## MgZn3S2Se2 (Pm)
HSE06 hybrid DFT results
calculated energy gap: 2.9 eV

## SrZn3S4 (P4/mmm, #123)
LC-ωPBE results
calculated energy gap: 5.4 eV

## Pt2Fe5Pd (I4/mmm, #139)
HSE06 hybrid DFT results
remark: doubtful: it relaxed to a cell whose proportions differ from the given one's by over 8%
calculated energy gap: 0.0 eV

## YNbO4 (I41/amd, #141), shear strain of +3% between the [100] and [001] directions
r2SCAN+D3(BJ)-ATM results
calculated energy gap: 4.6 eV
measured: unstrained YNbO4 (C2/c): optical gap 4.4 eV (luminescence excitation spectrum)

## 2H-MoTe2 (P63/mmc), +1% uniaxial strain along [0001]
DD-r2SCANH results
calculated energy gap: 1.2 eV
measured: unstrained MoTe2 (2H, P63/mmc): band gap 0.88 eV (300 K, infrared measurement at ambient conditions)

## B2NP (P3m1, #156), (10-10) in-plane biaxial strain of +3%, no out-of-plane cell relaxation
HSEsol results
calculated energy gap: 0.9 eV

## Sc2HfN3 (I4/mmm, #139)
r2SCAN+rVV10 results
calculated energy gap: 0.0 eV

## BaZn (Cmcm)
DFT (PBEsol) results
calculated energy gap: 0.0 eV

## Sc6AlGaSi4 (C2/m, #12), biaxial ε∥ = -0.8%, (001) plane
vdW-DF2 results
calculated energy gap: 0.0 eV

## ZrSi2O6 (P-31m, #162)
GW (G₀W₀@r2SCAN) results
calculated energy gap: 6.1 eV

## Rb2NaScCl6 (Fm-3m, #225)
GW (G₀W₀@HSE06) results
calculated energy gap: 7.9 eV

## Rb2TeCl4I2 (I4/m, #87)
HSE06 hybrid DFT results
calculated energy gap: 2.6 eV